Calculated properties

WSSe (P$\bar{6}$m2), on the lattice of ReSSe by HSE06 => computed lowest direct bandgap 1.741 eV [lab value: WSSe (alloy, P63/mmc): optical gap 1.77 eV (1 layer, micro-photoluminescence peak)]
CdZn$_{5}$S$_{5}$Se (P3m1), +2% biaxial strain in the (11-20) plane by SCAN => computed lowest direct bandgap 1.402 eV